Co substituting for Ni (CoNi) (next to 6 Ir, 2 Ni and 4 Zr) in orthorhombic Ni3Ir3Zr2 (Pmmm) (1 out of 12) was studied in HISS, where its density of states within about 0.4 eV of the Fermi level equals 0.485 states/eV per atom.

rhombohedral MgCaP2Te6 (R3) was studied in TASK, where its calculated band gap equals 2.13 eV.

In the lab, MgMoO4 (C2/m) shows an optical gap of 4.97 eV (the energy at which the edge's Urbach tails converge, from 100 to 500 K, by optical absorption, on a single crystal). β-MgMoO4 (C2/m) was studied in HSEsol, where its calculated widest gap near the Fermi level equals 5.351 eV and its calculated gap between filled and empty levels equals 5.351 eV.

The (110) surface of Cr3Si4 (I4/mmm) (8.5 Å film) was studied in r²SCAN, where its density of states within about 0.2 eV of the Fermi level equals 0.437 states/eV per atom.

Ti2Se3 (P21/m) was studied in HSE (remark: doubtful: it includes the strain energy of another functional's geometry), where its formation energy equals -1.32 eV/atom.

Within BLYP, an orthorhombic AgBaSi(100) slab (Immm) (6.7 Å slab) (remark: doubtful: it includes the strain energy of another functional's geometry) is found to have a surface energy of 0.56 J/m2.

A neutral N vacancy (site 2 of 3) in AlB3N3As (Pm) (32-atom cell) was studied in MS-B86bl, where its density of states within about 0.4 eV of the Fermi level equals 0.091 states/eV per atom.

Within r²SCAN, orthorhombic Tl3TiTa4 (Cmmm) (remark: doubtful: it includes the strain energy of another functional's geometry) is found to have a formation energy of 0.36 eV/atom.